Calculated properties

A P-for-Si substitution (site 6 of 7) in Ge₉Si₇ in P3m1, trigonal (sublattice concentration 1/21) was studied in PBE, where its a-axis length equals 3.975 angstrom, its lattice parameter c equals 26.05 angstrom, its average distance from the dopant site to its 4 nearest neighbors equals 2.412 angstrom and its relative variation of the volume per atom equals 0.043 %.
P substituting for Se in Mg2SSe in P3m1 (1 in 9) was studied in PBE, where its a-axis length equals 4.130 angstrom, its lattice parameter c equals 6.730 angstrom, its average distance from the dopant site to its 4 nearest neighbors equals 2.531 angstrom and its relative variation of the volume per atom equals -0.210 %.
Within PBEsol, TaNbC2 in R-3m is found to have an a-axis length of 3.143 angstrom and a lattice parameter c of 15.41 angstrom.
Sb substituting for As in Rh2As in Fm-3m (25% Sb) was studied in r²SCAN, where its a-axis length equals 5.775 angstrom, its average distance from the dopant site to its 8 nearest neighbors equals 2.566 angstrom and its relative variation of the volume per atom equals 4.213 %.
Sn₂CdMgO₆ in R3, rhombohedral was studied in r²SCAN, where its a-axis length equals 5.387 angstrom and its lattice parameter c equals 14.42 angstrom.
Within PBEsol, PdCoGe in P4/nmm, tetragonal is found to have an a-axis length of 3.571 angstrom, a lattice parameter c of 6.252 angstrom, a volumetric mass density of 9.914 g/cc, a mean NN distance of 2.380 angstrom and a shortest interatomic distance of 2.339 angstrom.
A Sb-for-Te substitution in skippenite (Bi₂Se₂Te) (sublattice concentration 1/7) was studied in PBE+D3(BJ), where its a-axis length equals 4.227 angstrom, its lattice parameter c equals 28.97 angstrom, its average distance from the dopant site to its 6 nearest neighbors equals 3.164 angstrom and its relative variation of the volume per atom equals -0.869 %.
Experiment gives GeO2 (P42/mnm) a = 4.397, c = 2.862 Å (rutile type). Within PBEsol, rutile GeO2 in P42/mnm is found to have an a-axis length of 4.421 angstrom and a lattice parameter c of 2.883 angstrom.
Al₆Pt₃Co in P3m1, trigonal was studied in PBEsol, where its a-axis length equals 4.139 angstrom and its lattice parameter c equals 10.27 angstrom.
An I-for-Te substitution (next to 4 Hg) in Hg₂CdTe₃ in P3m1, trigonal (sublattice concentration 1/12) was studied in r²SCAN, where its a-axis length equals 4.700 angstrom, its lattice parameter c equals 11.41 angstrom, its average distance from the dopant site to its 4 nearest neighbors equals 3.191 angstrom and its relative variation of the volume per atom equals 2.628 %.
Within r²SCAN, an O-for-N substitution in MgCa₃LiB₃N₆ in R3̄m, rhombohedral (sublattice concentration 1/12) is found to have an a-axis length of 9.992 angstrom, a lattice parameter c of 5.888 angstrom, a ⟨d_NN⟩ at the dopant site of 1.350 angstrom and a relative variation of the volume per atom of 0.362 %.
TiZrSi₄ in F222, orthorhombic was studied in PBEsol, where its a-axis length equals 4.926 angstrom, its b-axis length equals 8.423 angstrom, its lattice parameter c equals 8.734 angstrom, its volumetric mass density equals 4.608 g/cc, its mean NN distance equals 2.589 angstrom and its shortest interatomic distance equals 2.573 angstrom.
In the lab, NiCl2 (R-3m) shows a = 3.465, c = 17.304 Å (single crystal, single-crystal X-ray diffraction) and a density of 3.51 g/cm³ (298 K). CdCl2-type nickel chloride was studied in PBE+D3(BJ), where its a-axis length equals 3.454 angstrom, its lattice parameter c equals 17.17 angstrom, its volumetric mass density equals 3.640 g/cc, its mean NN distance equals 2.385 angstrom and its mean interlayer distance equals 5.724 angstrom.
A Zn-for-Al substitution (site 2 of 5) in Al₁₀MoW in P312, trigonal (sublattice concentration 1/30) was studied in PBEsol, where its a-axis length equals 4.878 angstrom, its lattice parameter c equals 8.820 angstrom, its average distance from the dopant site to its 12 nearest neighbors equals 2.776 angstrom and its relative variation of the volume per atom equals -0.119 %.
Within PBEsol, a Cu-for-Sn substitution in rock-salt tin monosulfide in Fm3̄m, cubic (sublattice concentration 1/16) is found to have an a-axis length of 5.679 angstrom, an average distance from the dopant site to its 6 nearest neighbors of 2.667 angstrom and a relative variation of the volume per atom of -3.265 %.
Y2AlN3 in Immm was studied in PBE, where its a-axis length equals 3.266 angstrom, its b-axis length equals 4.837 angstrom, its lattice parameter c equals 9.797 angstrom, its volumetric mass density equals 5.295 g/cc, its mean NN distance equals 2.243 angstrom and its average nearest-neighbor distance around Y (CN = 6) equals 2.392 angstrom.
A Cd-for-Al substitution in aluminum nitride (sublattice concentration 1/36) was studied in r²SCAN, where its a-axis length equals 3.117 angstrom, its lattice parameter c equals 5.012 angstrom, its average distance from the dopant site to its 4 nearest neighbors equals 2.160 angstrom and its relative variation of the volume per atom equals 1.327 %.
Within PBEsol, Nb₂SrBaO₆ in Fm3̄m, cubic is found to have an a-axis length of 8.102 angstrom.
A vanadium-for-Mo substitution (site 1 of 2) in MoTaN₂ in P3̄m1, trigonal (sublattice concentration 1/8) was studied in PBE, where its a-axis length equals 5.781 angstrom, its lattice parameter c equals 5.756 angstrom, its average distance from the dopant site to its 6 nearest neighbors equals 2.164 angstrom and its relative variation of the volume per atom equals -0.686 %.
Within PBEsol, In₃Sc₄N₇ in C2/m, monoclinic is found to have an a-axis length of 5.581 angstrom, a b-axis length of 3.222 angstrom and a lattice parameter c of 18.43 angstrom.
A B-for-C substitution (next to 3 Nb and 3 Ta) in Ta₂NbTi₂C₅ in R3m, rhombohedral (6.67% B-doped) was studied in PBEsol, where its a-axis length equals 3.114 angstrom, its lattice parameter c equals 38.02 angstrom, its average distance from the dopant site to its 6 nearest neighbors equals 2.240 angstrom and its relative variation of the volume per atom equals 0.560 %.
A Se-for-Sb substitution (site 1 of 4) in Al₃AsSb₂ in P3m1, trigonal (sublattice concentration 1/12) was studied in r²SCAN, where its a-axis length equals 4.239 angstrom, its lattice parameter c equals 20.86 angstrom, its average distance from the dopant site to its 4 nearest neighbors equals 2.578 angstrom and its relative variation of the volume per atom equals -0.684 %.
As measured, MgF2 (P42/mnm) has a = 4.64, c = 3.06 Å (rutile). rutile magnesium fluoride was studied in PBEsol, where its a-axis length equals 4.639 angstrom and its lattice parameter c equals 3.062 angstrom.
Cl substituting for Te (6-fold site) in Sb2SeTe2 in C2/m (1 in 12) was studied in PBE+D3(BJ), where its a-axis length equals 7.279 angstrom, its b-axis length equals 4.235 angstrom, its lattice parameter c equals 19.34 angstrom, its average distance from the dopant site to its 6 nearest neighbors equals 3.156 angstrom and its relative variation of the volume per atom equals -0.257 %.